2H-WS2 (space group P63/mmc), carbon atom occupying a sulfur lattice site, 1 in every 16 substituted
functional: HSE06+D3(BJ)
theoretical widest gap near the Fermi level: 0.450 eV
theoretical gap between filled and empty levels: 0.450 eV
measured: undoped WS2 (2H, P63/mmc): band gap = 1.35 eV

Mg2CoH5 (space group P4/nmm)
functional: HSE06
theoretical widest gap near the Fermi level: 1.314 eV
theoretical gap between filled and empty levels: 1.314 eV
measured: band gap = 2.0 eV (empty Mg p-states to valence band edge, X-ray absorption and emission)

GeSi3 (space group Pm), neutral Si vacancy (site 2 of 12), 32-atom cell
functional: HISS
theoretical widest gap near the Fermi level: 1.265 eV
theoretical gap between filled and empty levels: 1.265 eV

orthorhombic K2 Pd1 S2 (space group Immm), copper atom occupying a palladium lattice site, 1 in every 7 substituted
functional: DD-RSH-CAM
theoretical widest gap near the Fermi level: 2.853 eV
theoretical gap between filled and empty levels: 2.853 eV
net spin moment of the cell: 1 μB
largest spin moment on one atom: 0.721 μB